When tellurium (Cmmm) is calculated with r2SCAN+rVV10, the theoretical E_gap is 0.00 eV. Experimentally, Te (P3121) has a band gap of 0.33 eV. When sodium tetrathioarsenate (I-43m) is calculated with r2SCAN, the theoretical E_gap is 1.95 eV. We ran HSE06 on BeF4H8N2 (Pnma) and found that its theoretical E_gap is 9.07 eV. We ran HSE06 on F7HRb2Ti (P21/m) and found that its theoretical E_gap is 7.23 eV. We ran r2SCAN on Cu3Te3Y (Pnnm) and found that its theoretical E_gap is 0.54 eV. In the lab, Cu3Te3Y (trigonal, P-3) shows a band gap of 0.72 eV (thermal gap from conductivity). When NaAgTcF6 (P-31c) is calculated with HSE06, the theoretical E_gap is 4.03 eV. We ran r2SCAN on CoPdTi (C2/m) and found that its theoretical E_gap is 0.00 eV. We ran HSE06 on Cs2ScGaS4 (Fddd) and found that its theoretical E_gap is 3.89 eV. When PaRbSSe2 (P4/mmm) is calculated with HSE06, the theoretical E_gap is 1.59 eV. When Hf2MoNi (Fm-3m) is calculated with r2SCAN, the theoretical E_gap is 0.00 eV. We ran HSE06 on F6Fr2LuTl (Fm-3m) and found that its theoretical E_gap is 5.97 eV. When RhSb4SnZr10 (I422) is calculated with r2SCAN, the theoretical E_gap is 0.00 eV. When K2TlCu3F12 (C2/m) is calculated with HSE06, the theoretical E_gap is 0.00 eV. We ran HSE06 on K4(Se2)(SeH)2 (C2/m) and found that its theoretical E_gap is 2.34 eV. When Cl6In2SnSr (R3) is calculated with HSE06, the theoretical E_gap is 3.45 eV. When Na3LiPa2Se6 (C2/m) is calculated with HSE06, the theoretical E_gap is 2.25 eV. When AlF3K2O4S (Pbcn) is calculated with r2SCAN, the theoretical E_gap is 6.83 eV. When aluminum fluoride oxide (P21/c) is calculated with r2SCAN, the theoretical E_gap is 6.00 eV. When CsPbPdCl6 (C2) is calculated with HSE06, the theoretical E_gap is 2.03 eV. We ran HSE06 on C10H15NO2S (P21) and found that its theoretical E_gap is 4.29 eV. When BF4H5O2 (P21/c) is calculated with r2SCAN+rVV10, the theoretical E_gap is 7.72 eV. When NaCuMnSe2 (P3m1) is calculated with r2SCAN, the theoretical E_gap is 1.12 eV. When ordered In0.5Al0.5Bi (I-42d) is calculated with r2SCAN+rVV10, the theoretical E_gap is 0.00 eV. We ran HSE06 on BaFeN2 (C2/c) and found that its theoretical E_gap is 0.61 eV. We ran r2SCAN+rVV10 on Na3Se6Sn2Ta (C2/m) and found that its theoretical E_gap is 0.35 eV. We ran HSE06 on Cm6OsO12 (R-3) and found that its theoretical E_gap is 0.08 eV. We ran HSE06 on Ce2LiS5Sc (Cmc21) and found that its theoretical E_gap is 1.58 eV. We ran HSE06 on Ce3N8Y5 (R-3m) and found that its theoretical E_gap is 0.00 eV. When β-zinc orthoarsenite is calculated with HSE06, the theoretical E_gap is 5.15 eV. We ran HSE06 on AtLiNi2O6 (R3) and found that its theoretical E_gap is 1.67 eV. When Ba2N4SrW (Pmn21) is calculated with HSE06, the theoretical E_gap is 2.41 eV. When Ba2ClCu2O8Pb2Ta (P4/mmm) is calculated with HSE06, the theoretical E_gap is 2.52 eV.